Simulation summary

CuPt-ordered GaP0.5As0.5
functional: GFN1-xTB (tight binding)
frequency of the lowest Γ-point optical mode (negative values denote imaginary frequencies): 58.98 cm⁻¹

ordered Zr0.25Ti0.75O2 (space group P2), at 10 GPa
functional: DFT-PBEsol
frequency of the lowest Γ-point optical mode (negative values denote imaginary frequencies): -28.10 cm⁻¹

BaSrZr2O6 (space group Fm-3m)
functional: optB88-vdW
frequency of the lowest Γ-point optical mode (negative values denote imaginary frequencies): -138.9 cm⁻¹

TiSi2O6 (space group C222), at 2 GPa
functional: MACE-MPA-0 (machine-learned potential)
frequency of the lowest Γ-point optical mode (negative values denote imaginary frequencies): -82.22 cm⁻¹

BaSrHfTiO6 (space group P4/nmm)
functional: SevenNet-0 (machine-learned potential)
frequency of the lowest Γ-point optical mode (negative values denote imaginary frequencies): -251.0 cm⁻¹

Pb2NI (space group R-3m)
functional: PET-MAD-S 1.6 (machine-learned potential)
frequency of the lowest Γ-point optical mode (negative values denote imaginary frequencies): 47.80 cm⁻¹

RuCoGeSi (space group Pmn2_1)
functional: SevenNet-0 (machine-learned potential)
frequency of the lowest Γ-point optical mode (negative values denote imaginary frequencies): 78.07 cm⁻¹

B4 MgO, +0.75% biaxial strain in the (0001) plane
functional: DFT-PBE
frequency of the lowest Γ-point optical mode (negative values denote imaginary frequencies): 193.7 cm⁻¹
one-third of the trace of the high-frequency dielectric tensor: 2.989
direction-averaged n(0): 1.729
birefringence (n_e − n_o): 0.032
experiment: unstrained MgO (Fm-3m): refractive index = 1.735 (at 589 nm); unstrained MgO (NaCl type, Fm-3m): electronic permittivity = 2.95 (infrared reflectivity oscillator fit)

ordered InP0.5As0.5 (space group P-4m2), -0.8% biaxial strain in the (110) plane
functional: DFT-PBEsol
frequency of the lowest Γ-point optical mode (negative values denote imaginary frequencies): 54.28 cm⁻¹

rutile GeO2 (space group P4_2/mnm), -3.6% uniaxial strain along [001], other dimensions held
functional: rigid-ion Morse (force field)
frequency of the lowest Γ-point optical mode (negative values denote imaginary frequencies): 238.4 cm⁻¹

SiO2 (space group P6322), +2.4% biaxial strain in the (0001) plane
functional: non-SCC DFTB (tight binding)
frequency of the lowest Γ-point optical mode (negative values denote imaginary frequencies): -44.11 cm⁻¹

FeTaSe4, free-standing 2D crystal, +2.4% uniaxial strain along a shortest lattice vector
functional: DFT-PBE
frequency of the lowest Γ-point optical mode (negative values denote imaginary frequencies): 103.5 cm⁻¹

Hg3SSeTe (space group Imm2)
functional: PET-OMat-S (machine-learned potential)
frequency of the lowest Γ-point optical mode (negative values denote imaginary frequencies): -48.84 cm⁻¹

ZrTa2 (space group I4/mmm), -3% uniaxial strain along [001]
functional: DFT-PBEsol
frequency of the lowest Γ-point optical mode (negative values denote imaginary frequencies): 144.2 cm⁻¹

S (space group P3_221), -0.75% biaxial strain in the (0001) plane
functional: rev-vdW-DF2
frequency of the lowest Γ-point optical mode (negative values denote imaginary frequencies): 23.60 cm⁻¹

Ca3P2 (space group P-3m1), +2% uniaxial strain along [11-20]
functional: DFT-PBEsol
frequency of the lowest Γ-point optical mode (negative values denote imaginary frequencies): 147.2 cm⁻¹
one-third of the trace of the high-frequency dielectric tensor: 8.227
direction-averaged n(0): 2.868

cubic Sr2ZnMoO6
functional: DFT-PBE
frequency of the lowest Γ-point optical mode (negative values denote imaginary frequencies): -137.6 cm⁻¹

Ga2BAs3 (space group Imm2), -2% biaxial strain in the (010) plane
functional: MACE-MPA-0 (machine-learned potential)
frequency of the lowest Γ-point optical mode (negative values denote imaginary frequencies): 79.10 cm⁻¹

NiIn2 (space group Fm-3m)
functional: DFT-PBEsol
frequency of the lowest Γ-point optical mode (negative values denote imaginary frequencies): 140.6 cm⁻¹

chalcopyrite MgSiN2, -1.2% biaxial strain in the (001) plane
functional: DFT-r2SCAN
frequency of the lowest Γ-point optical mode (negative values denote imaginary frequencies): 317.4 cm⁻¹

TiPtSi (space group Pnma), -0.8% biaxial strain in the (001) plane
functional: DFT-PBE
frequency of the lowest Γ-point optical mode (negative values denote imaginary frequencies): 75.56 cm⁻¹

ScGa2AlN4 (space group P3m1)
functional: PET-OMAD-S (machine-learned potential)
frequency of the lowest Γ-point optical mode (negative values denote imaginary frequencies): 100.1 cm⁻¹

ordered Ga0.5Al0.5P (space group P3m1), at 0.5 GPa
functional: GFN1-xTB (tight binding)
frequency of the lowest Γ-point optical mode (negative values denote imaginary frequencies): 81.42 cm⁻¹

CuAu-I ordered Ga0.5In0.5As, -0.5% biaxial strain in the (001) plane
functional: DFT-PBEsol
frequency of the lowest Γ-point optical mode (negative values denote imaginary frequencies): 57.18 cm⁻¹

cubic ReO3 (space group Pm-3m)
functional: DFT-PBE
frequency of the lowest Γ-point optical mode (negative values denote imaginary frequencies): 351.7 cm⁻¹

CuGaOSe (space group P3m1)
functional: DFT-PBEsol
frequency of the lowest Γ-point optical mode (negative values denote imaginary frequencies): -45.07 cm⁻¹

ZrSi7C8 (space group P3m1)
functional: GFN1-xTB (tight binding)
frequency of the lowest Γ-point optical mode (negative values denote imaginary frequencies): 25.77 cm⁻¹

K4ZnBiAs (space group R3m), +0.5% biaxial strain in the (10-10) plane
functional: DFT-PBE
frequency of the lowest Γ-point optical mode (negative values denote imaginary frequencies): 25.58 cm⁻¹

rock-salt TiC (space group Fm-3m), +2% uniaxial strain along [001], other dimensions held
functional: DFT-PBE
frequency of the lowest Γ-point optical mode (negative values denote imaginary frequencies): 465.2 cm⁻¹

gamma-InSe (space group R3m)
functional: PET-OMAD-S+D3(BJ) (machine-learned potential)
frequency of the lowest Γ-point optical mode (negative values denote imaginary frequencies): 30.57 cm⁻¹

SiGe (space group Pmna), +4.5% shear strain between [100] and [010]
functional: PW91
frequency of the lowest Γ-point optical mode (negative values denote imaginary frequencies): 71.80 cm⁻¹

WSi (space group P-6m2)
functional: DFT-PBE
frequency of the lowest Γ-point optical mode (negative values denote imaginary frequencies): 324.1 cm⁻¹